First-principles data

tetragonal AlScLa2O6 (space group P4/mmm, #123), at a pressure of 5 GPa
functional: MACE-MPA-0 (machine-learned potential)
cell volume per atom: 12 Å^3/atom

rhombohedral NbTi2Zr4N7 (space group R-3m, #166)
functional: GGA-PBE
cell volume per atom: 11 Å^3/atom

cubic potassium hexabromotellurate (space group Fm-3m, #225)
functional: GGA-PBEsol
cell volume per atom: 33 Å^3/atom
experiment: volume 34.47 Å³/atom (diffraction)

GeSi5N8 (space group Pm), +3% biaxial strain in the (001) plane
functional: GGA-PBEsol
cell volume per atom: 11 Å^3/atom

rhombohedral Pd2Co2Fe3 (space group R3m, #160), uniaxial strain ε = -2.4% along [0001]
functional: SevenNet-0 (machine-learned potential)
cell volume per atom: 13 Å^3/atom

α-tungsten diphosphide
functional: MACE-MPA-0 (machine-learned potential)
cell volume per atom: 15 Å^3/atom
experiment: volume 14.60 Å³/atom (diffraction)

orthorhombic VTi4CN4 (space group Immm, #71), (001) biaxial strain, ε = +0.8%
functional: GFN1-xTB (tight binding)
cell volume per atom: 9 Å^3/atom

trigonal Al3Ga2Sc3N8 (space group P3m1, #156)
functional: r²SCAN
cell volume per atom: 12 Å^3/atom

monoclinic VTiHfN3 (space group C2, #5)
functional: GGA-PBE
cell volume per atom: 10 Å^3/atom

orthorhombic perovskite rubidium niobate, uniaxial strain ε = +2.4% along [001]
functional: GGA-PBEsol
cell volume per atom: 14 Å^3/atom
experiment: unstrained RbNbO3 (Amm2): volume 13.63 Å³/atom (300 K, diffraction)

trigonal AlGa5In2P8 (space group P3m1, #156)
functional: GFN1-xTB (tight binding)
cell volume per atom: 23 Å^3/atom

hexagonal close-packed rhenium, (11-20) biaxial strain, ε = +2%
functional: PET-OMat-S (machine-learned potential)
cell volume per atom: 15 Å^3/atom
experiment: unstrained Re (P63/mmc): volume 14.71 Å³/atom (diffraction)

ZrTiSi2 (space group Pmn21)
functional: GGA-PBE
cell volume per atom: 16 Å^3/atom

orthorhombic InBAsP (space group Pmm2, #25)
functional: TPSS
cell volume per atom: 19 Å^3/atom

cubic Ru2Zr4N (space group Fd-3m, #227), at a pressure of 16 GPa
functional: PET-OMat-S+D3(BJ) (machine-learned potential)
cell volume per atom: 15 Å^3/atom

tetragonal MnLaPS (space group P4/nmm, #129)
functional: GGA-PBEsol
cell volume per atom: 18 Å^3/atom